First-principles data

Calculations on the point defect Hg_Al (site 3 of 3) in D023 Al3Zr (doped with 16.7% mercury) with r²SCAN yield an electronic density of states near the Fermi level (within about 0.4 eV) of 0.306 states/eV per atom. With HSE06@PBE, we obtain for BiLaS3(11-20) in P3m1 (slab thickness = 9.2 Å) an electron affinity (EA) of 3.0 eV. Calculations on Al3Cu in R-3m with GGA-PBEsol yield a volume per atom of 15 Å3/atom. Calculations on ordered Sn0.5Ge0.5S0.5Se0.5 in R3m with GGA-PBEsol (remark: doubtful: it relaxed to a cell whose proportions differ from the given one's by over 8%) yield an E_form of -0.4 eV per atom. With GGA-PBE, we obtain for Ta2NbN3 in P-62m a volume per atom of 12 Å3/atom. Calculations on Al substituting for Si (site 2 of 5) in SiC in P3m1 (1 in 20) with GGA-PBEsol yield a computed largest spacing between adjacent energy levels near the Fermi level of 1.441 eV and a computed gap between the highest occupied and lowest unoccupied levels of 0.000 eV. Experimentally, undoped SiC (4H, P63mc) has a band gap of 3.26 eV (below 5 K). With DFT-LDA, we obtain for CGe4Si3(010) in Cm (slab thickness = 3.8 Å) an electron affinity (EA) of 4.5 eV. Calculations on AsGa with GGA-PBEsol yield a unit-cell parameter a of 5.664 Å, a calculated density of 5.287 g/cc, a mean nearest-neighbour (NN) spacing of 2.453 Å and an As–neighbour distance averaged over the 4 closest atoms of 2.453 Å. Measurements on it find a = 5.65 Å (300 K) and a density of 5.318 g/cm³ (cubic, 300 K). Calculations on MgZn4S3Se2 in R3m with GGA-PBE yield an elastic constant C13 of 36.03 GPa, an elastic constant C33 of 115.8 GPa and an elastic constant C44 of 22.36 GPa. Calculations on Hf2N6NbZr3 in P2/m with GGA-PBE yield an electronic density of states near the Fermi level (within about 0.4 eV) of 0.321 states/eV per atom. With PW91, we obtain for ordered Cd0.8Zn0.2Se in Cm an average electron effective mass of 0.06 m_e. With DFT-LDA, we obtain for an atomically thin sheet of Cl4FeNi in C2/m (1-layer slab) a vacuum work function of 5.9 eV. Calculations on a (110) slab of hafnon (HfO4Si) (slab thickness = 11.6 Å) with r²SCAN+rVV10 yield an ionization potential (IP) of 8.3 eV. With DFT-LDA, we obtain for ordered Sc0.4In0.2Al0.4N(100) in C2/m (slab thickness = 17.6 Å) (remark: doubtful: it includes the strain energy of another functional's geometry) a specific surface energy of 3.1 J/m^2. With r²SCAN, we obtain for the point defect Al_Cd in CdSb in Pbca (doped with 6.25% aluminum) (remark: doubtful: the k-points may have missed a band edge, or a crossing of bands) a computed largest spacing between adjacent energy levels near the Fermi level of 0.371 eV. Experiment gives undoped CdSb (Pbca) a band gap of 0.45 eV (300 K, quoted from Ermanis and Miller). Calculations on the point defect V_P[0] (next to 3 Mn and 6 Ni) in MnNiP in P-62m (calculated in a cell of 27 atoms) with GGA-PBEsol yield an electronic density of states near the Fermi level (within about 0.4 eV) of 0.629 states/eV per atom, a spin polarization near EF of -39.84 %, a net spin magnetization integrated over the cell of 24.24 μB and a largest local magnetic moment (spin contribution) of 3.039 μB. Calculations on BiSSbTe2(010) in C2/m (slab thickness = 6.3 Å) with GGA-PBE (remark: doubtful: the gap is so narrow that the bands may be crossed or inverted) yield a computed direct band gap of 0.117 eV. With GGA-PBEsol, we obtain for a (110) film of Cu (about 10 Å thick, with Rh for the outermost Cu) an electronic density of states near the Fermi level (within about 0.2 eV) of 0.877 states/eV per atom. Calculations on C5NbTa3Ti in R3m with MACE-MPA-0 (machine-learned potential) yield an elastic constant C44 of 234.0 GPa. Calculations on rock-salt NY(001) in Fm-3m (slab thickness = 7.4 Å) with GGA-PBE yield a mean nearest-neighbour (NN) spacing of 2.369 Å, a slab thickness d between the centres of the outermost atoms of 4.766 Å and a shortest interatomic contact of 2.355 Å. With MEAM (force field), we obtain for η-Ni3Ti(0001) (slab thickness = 14.4 Å) a specific surface energy of 2.1 J/m^2. With PBEsol+D3, we obtain for the point defect Ga_Se[0] (site 4 of 4) in ordered GaSe0.5S0.5 in P3m1 (48-site supercell, all Δμ = 0 relative to the elemental phases) (remark: doubtful: it includes the strain energy of another functional's geometry) a formation enthalpy of 3.1 eV. With HSE06@PBE, we obtain for the (111) surface of Mg3P2 in Pn-3m (3.5 Å film) a computed direct band gap of 2.057 eV. In the lab, bulk Mg3P2 (Ia-3) shows a band gap of 1.6 eV (approximate value). Calculations on an atomically thin sheet of ordered Sn0.5Ge0.5S0.5Se1.5 in Pm (1-layer slab) with HSE yield a computed direct band gap of 1.121 eV. With GGA-PBEsol, we obtain for Nowotny–Juza LiPZn a volume per atom of 15 Å3/atom. Measurements on it find a volume of 16.08 Å³/atom (diffraction). Calculations on ClFSr(11-20) in P63/mmc (slab thickness = 6.2 Å) with PBE+D3 (remark: doubtful: it includes the strain energy of another functional's geometry) yield a specific surface energy of 0.8 J/m^2. With DFT-LDA, we obtain for the (10-10) surface of Cd3Zn3TeS2Se3 in P31m (18.9 Å film) (remark: doubtful: it includes the strain energy of another functional's geometry) a specific surface energy of 0.5 J/m^2. With GGA-PBE, we obtain for the point defect Te_Bi (next to 2 Li and 9 Na) in ordered Na1.5Li1.5Bi in P-6m2 (site fraction 1/6) a unit-cell parameter a of 5.157 Å, a c of 9.413 Å, an average distance from the impurity site to the 11 nearest atoms of 3.290 Å and a ΔV/V (per-atom volumes) of 0.912 %. Calculations on the point defect V_Te[0] (site 5 of 6) in a sheet of Bi2InSbTe6 (20-site supercell, all Δμ = 0 relative to the elemental phases) with GGA-PBE yield a formation enthalpy of 1.1 eV. Calculations on the (100) surface of GeSiO4 in Cmmm (6.1 Å film) with rigid-ion Morse (force field) yield a specific surface energy of 1.8 J/m^2. Calculations on CuAu-ordered GaAs0.5P0.5 with GFN1-xTB (tight binding) yield an alloy formation enthalpy from the F-43m parent compounds GaP and GaAs of -20.49 meV/atom. With PET-OMAD-S (machine-learned potential), we obtain for ordered PbS0.5Se0.5 in P4mm a volume per atom of 27 Å3/atom.